First-principles data

AM05 predicts that C2HfZr (P4/mmm, no. 123) has an average DOS within approximately ±0.2 eV of the Fermi level of 0.144 states/eV per atom.
HSE06@PBE predicts that Al3As2Ga2Sb3 (Cm, no. 8) has a calculated band gap of 0.99 eV.
DFT-PBEsol gives a (110)-oriented surface of BiPtY (F-43m, no. 216) (9.5 Å thick) (remark: doubtful: the k-points may have missed a band edge, or a crossing of bands) a conduction band minimum below the vacuum level of 3.63 eV.
r2SCAN+D3(BJ) predicts that CsO6Os2 (I41/amd, no. 141) has an average DOS within approximately ±0.4 eV of the Fermi level of 0.573 states/eV per atom.
DFT (r2SCAN) gives B6La (Pm-3m, no. 221) an a of 4.152 Å, a crystallographic density Dx of 4.726 g/cm3, an average nearest-neighbour interatomic distance of 1.859 Å and a min. internuclear distance of 1.661 Å. In the lab, it shows a = 4.157 Å (296 K) and a density of 4.73 g/cm³.
DFT-PBEsol gives the (001) surface of FeB-type YPt (Pnma) (11.0 Å film) a calculated band gap of 0.00 eV.
DFT-PBE predicts that a (100)-oriented surface of NbP2Ta (Imm2, no. 44) (5.0 Å thick) has a specific surface energy of 2.29 J/m2.
DFT (r2SCAN) gives the (100) surface of Mg4ZnO5 (C2/m) (17.2 Å film) a specific surface energy of 3.35 J/m2.
DFT-PBE gives a (110)-oriented surface of FeW3 (Fm-3m, no. 225) (8.7 Å thick) a calculated band gap of 0.00 eV.
DFT (r2SCAN) predicts that t-O2Zr has an average electron effective mass of 0.81 m_0.
DFT-PBE predicts that Li incorporated on the Zn sublattice (4-fold site) in As3NaZn4 (R-3m, no. 166) (25% Li doping) has an average DOS within approximately ±0.4 eV of the Fermi level of 0.293 states/eV per atom.
optB88-vdW gives W incorporated on the Nb sublattice in C2NbTa (P-6m2, no. 187) (1 in every 9 substituted) (remark: doubtful: it includes the strain energy of another functional's geometry) a substitutional energy of 0.20 eV.
DFT-PBEsol predicts that Si6VW2 (Immm, no. 71) has an average DOS within approximately ±0.2 eV of the Fermi level of 0.304 states/eV per atom.
PBE0@PBE gives a two-dimensional (2D) nanosheet of 2H-Te2W (N = 2 layers) a conduction band minimum below the vacuum level of 3.09 eV.
DFT-PBE predicts that a (001)-oriented surface of rocksalt NTi (Fm-3m, no. 225) (8.5 Å thick) has an average nearest-neighbour interatomic distance of 2.051 Å, a separation of the film's two opposite outermost atomic planes of 6.472 Å and a min. internuclear distance of 1.979 Å.
PBE+D3(BJ) gives B incorporated on the Zn sublattice (next to 1 S and 3 Te) in SSeTe2Zn4 (P3m1, no. 156) (1 in every 16 substituted) (remark: doubtful) a total spin magnetic moment of the cell of 0.437 μB and a largest single-site spin moment (m_max) of 0.052 μB.
DFT (LDA) gives GeNiPd (Pmn21, no. 31) an average DOS within approximately ±0.4 eV of the Fermi level of 0.399 states/eV per atom.
DFT (r2SCAN) gives a two-dimensional (2D) nanosheet of NbS4W a workfunction of 6.05 eV.
DFT (LDA) gives Pb incorporated on the Hf sublattice in AlB2-type B2Hf (P6/mmm, no. 191) (25% Pb doping) an average DOS within approximately ±0.4 eV of the Fermi level of 0.152 states/eV per atom.
GFN1-xTB (tight binding) predicts that Al6As3P2Sb (P31m, no. 157) has a mean atomic volume of 21.9 Å³ per atom.
MS2 predicts that SSeV (P63mc, no. 186) has an average DOS within approximately ±0.2 eV of the Fermi level of 0.755 states/eV per atom.
WC gives a (001)-oriented surface of MoSi6W2 (C222, no. 21) (13.2 Å thick) (remark: doubtful: it includes the strain energy of another functional's geometry) a specific surface energy of 2.29 J/m2.
DFT (r2SCAN) predicts that the (100) surface of AuPS4 (I-4) (6.6 Å film) has a calculated band gap of 1.26 eV.
DFT-PBE predicts that a (001)-oriented surface of CdO3Sn (Pnma, no. 62) (5.6 Å thick) has a calculated direct gap Eg,dir of 0.972 eV. When bulk CdO3Sn (Pnma) is measured, the band gap is 3.0 eV (powder).
PET-MAD-S 1.6 (machine-learned potential) predicts that a neutral N vacancy (next to 4 Nb, 1 Ti and 1 Zr) in ZrTiNbN3 (I4mm) (under -1% of biaxial strain in the (001) plane, 30-atom cell, from the pure elements) has a formation energy E_f of 1.41 eV.
DFT (r2SCAN) gives a (100)-oriented surface of Al4Ba (I4/mmm, no. 139) (11.3 Å thick) a workfunction of 3.47 eV.
PBE+U predicts that rutile CoF2 has a largest single-site spin moment (m_max) of 2.764 μB. As measured, it has an ordered moment of 2.57 μB (rutile, powder, for Co, neutron diffraction).
PET-OMat-S+D3(BJ) (machine-learned potential) predicts that a neutral Li interstitial in Ge2SiN4 (I-42d) (28-atom cell, from the pure elements) has a formation energy E_f of 1.14 eV.
DFT (r2SCAN) predicts that Ge5SiSn2 (P3m1, no. 156) has an E_mix (ref. SnGe3 and SnSi3, both P3m1) of 1.538 meV atom⁻¹.
DFT (LDA) gives a (11-20)-oriented surface of AlN2Ti (P3m1, no. 156) (4.7 Å thick) (remark: doubtful: it includes the strain energy of another functional's geometry) a specific surface energy of 1.98 J/m2.
SevenNet-l3i5 (machine-learned potential) gives cubic perovskite CsCaF3 (Pm-3m) a Hill-averaged shear modulus GH of 26.98 GPa, an aggregate Young's modulus Y (VRH) of 67.45 GPa, a single-crystal elastic constant C11 of 90.22 GPa, a single-crystal elastic constant C12 of 22.33 GPa and a single-crystal elastic constant C44 of 23.13 GPa. As measured, it has a shear modulus of 30.6 GPa (Voigt average of measured elastic constants), a C11 of 102 GPa, a C12 of 25.3 GPa and a C44 of 25.5 GPa.
r2SCAN+D4 predicts that the neutral In vacancy (site 1 of 3) in As2GaIn (P3m1, no. 156) (48 atoms per supercell, pure elements as reference) (remark: doubtful: it includes the strain energy of another functional's geometry) has a formation energy E_f of 3.29 eV.